Simulation summary

TlPbI3 (space group Pm-3m) by rSCAN (remark: without LO-TO splitting) => ω_max(Γ) 91 cm-1
IrPtGe₂ (space group Pmn2₁, #31), under biaxial strain of -1.6% in the (001) plane by PET-OMat-S (machine-learned potential) => total energy per atom referenced to zero strain 7.125 meV atom⁻¹, average of the two in-plane principal stresses (tension taken as positive) -4.450 GPa
Ti₄Co₇Si₆ (space group Im-3m, #229) by MACE-MPA-0 (machine-learned potential) => lowest optical phonon frequency at Γ (imaginary shown as negative) 112.0 cm-1
PtCo3SnS2 (space group R-3m) by MACE-MPA-0 (machine-learned potential) => atomic volume 15.0 Å³ per atom
ScTiAl₂O₆ (space group R3, #146) by DFT-PBEsol => a 5.019 Å, c lattice constant 13.26 Å, volumetric mass density 4.182 g cm⁻³, average nearest-neighbor distance 1.907 Å
Be₃CoO₄ (space group Amm2, #38) by PBE+U (remark: not the ground state) => theoretical electronic band gap 2.46 eV
TaSi₃C₂Ge₂ (space group P3m1, #156) by GFN1-xTB (tight binding) => bulk elastic modulus 68 GPa
sodium disulfide (space group Pm-3m, #221), P = 6 GPa by DFT (r2SCAN) => density of states within about 0.2 eV of the Fermi energy 0.742 states/eV per atom, average band velocity magnitude at E_F 5.943 10⁵ m/s, enthalpy relative to the P63/mmc phase 345.5 meV atom⁻¹
SrNbO₃ (space group Cmcm, #63) by DFT-PBE => density of states within about 0.2 eV of the Fermi energy 0.328 states/eV per atom
Bi₈Te₉ (space group R-3m, #166), under biaxial strain of -1% in the (0001) plane by PET-OMAD-S+D3(BJ) (machine-learned potential) => atomic volume 31.4 Å³ per atom [measured: unstrained Bi8Te9 (R-3m): volume = 34.02 Å³/atom (diffraction)]
RuNiSi₄ (space group P4/mmm, #123) by DFT-PBEsol => density of states within about 0.2 eV of the Fermi energy 0.352 states/eV per atom
ordered InAs₀.₅Sb₀.₅ (space group P-4m2, #115) by DFT-PBE => atomic volume 33.0 Å³ per atom